Simulation summary

When AgCuHgGeTe4 [I-4] is calculated with DFT-LDA, the cell volume per atom is 29 Å³ per atom.

We ran vdW-DF2 on TaZn2Si [#123] (remark: doubtful: it relaxed to a cell whose proportions differ from the given one's by over 8%) and found that its cell volume per atom is 16 Å³ per atom.

We ran DFT (PBEsol) on Lu3AlN [#221] and found that its cell volume per atom is 19 Å³ per atom.

We ran BEEF-vdW on Ta2W4Mo [#166] and found that its cell volume per atom is 17 Å³ per atom.

We ran PET-MAD-S 1.6+D3(BJ) (machine-learned potential) on InGaAl4P2As4 [Cm] (+1% biaxial strain in the (100) plane) and found that its cell volume per atom is 23 Å³ per atom.

We ran PET-OMat-S (machine-learned potential) on HfPdGe [F-43m] and found that its cell volume per atom is 19 Å³ per atom.

Measurements on CaC2N2S2 (C2/c) find a volume of 17.37 Å³/atom (diffraction). We ran r2SCAN+SOC on CaC2N2S2 [C2/c] and found that its cell volume per atom is 17 Å³ per atom.

We ran PET-OMat-S (machine-learned potential) on ZrTiSi [I4/mmm] and found that its cell volume per atom is 18 Å³ per atom.

As measured, B6C (Cmcm) has a volume of 8.21 Å³/atom (diffraction). We ran HISS on B6C [#166] and found that its cell volume per atom is 8 Å³ per atom.

When CsRbCd2P2 [#99] is calculated with DFT (PBEsol), the cell volume per atom is 28 Å³ per atom.

We ran r2SCAN meta-GGA on Pb4S3Se [C2/m] and found that its cell volume per atom is 27 Å³ per atom.

In the lab, BaAl2O4 (P6322) shows a volume of 14.88 Å³/atom (diffraction). When barium aluminum oxide [#182] is calculated with DFT-LDA, the cell volume per atom is 14 Å³ per atom.